Q: What does DFT-r2SCAN give for a (10-10)-oriented surface of MgSc2Hf [R-3m] (3.7 Å film) (remark: doubtful: a label or description may not fit the structure that was computed)?
A: The density of states N(E) averaged over approximately EF ± 0.2 eV is 1.799 states/eV per atom.

Q: What does sX-LDA give for thorium nitride fluoride [R-3m]?
A: The computed band-gap energy is 2.91 eV.
In the lab, it shows a band gap of 3.0 eV (approximate experimental value).

Q: What does DFT-r2SCAN give for a (110)-oriented surface of YScInAl [F-43m] (7.5 Å film)?
A: The surface formation energy is 1.10 J m-2.

Q: What does r2SCAN-L give for Ti2ZrMoSe7Te [Pm] (remark: doubtful: it includes the strain energy of another functional's geometry)?
A: The formation enthalpy is -1.00 eV atom⁻¹.

Q: What does HISS+SOC give for MgPb2I6 [C2/m]?
A: The computed min. direct gap is 2.796 eV.

Task: estimate the r2SCAN0 result for a neutral Sn antisite on the Ti site (site 2 of 2) in Ti2Sn3S8Se2 [P3m1] (45-atom cell) (remark: doubtful).
Answer: computed widest DOS gap near the Fermi level EF 1.323 eV and computed electronic gap between occupied and empty levels 1.323 eV

Q: What does EAM (force field) give for Zr4Co [Ibam]?
A: The lowest optical phonon frequency at Γ (imaginary shown as negative) is 42.57 cm⁻¹.

Q: What does AM05 give for Cu2Fe2Co2Sn3Ge [Pmm2] (remark: doubtful: it includes the strain energy of another functional's geometry)?
A: The ΔH_mix relative to CuFeCoGe2 (Pmma) and CuFeCoSn2 (Pmma) is 19.84 meV atom⁻¹.